[GGA-PBE] ordered Ge₀.₅Si₀.₅O₂ [P6₃, hexagonal]: average volume per atom = 17.0 Å3/atom
[GGA-PBEsol] ordered Na₀.₇₅Li₀.₂₅Br [P-43m, cubic]: average volume per atom = 32.0 Å3/atom
[GGA-PBE] pyrite-type PtP₂: average volume per atom = 15.9 Å3/atom; vs experiment: volume = 15.40 Å³/atom (diffraction)
[PET-OMAD-S (machine-learned potential)] Tl₂As₂SnS₆ [P-3, trigonal], biaxially strained by -2.4% in the (0001) plane: average volume per atom = 24.4 Å3/atom; vs experiment: unstrained Tl2As2SnS6 (P-3): volume = 25.17 Å³/atom (diffraction)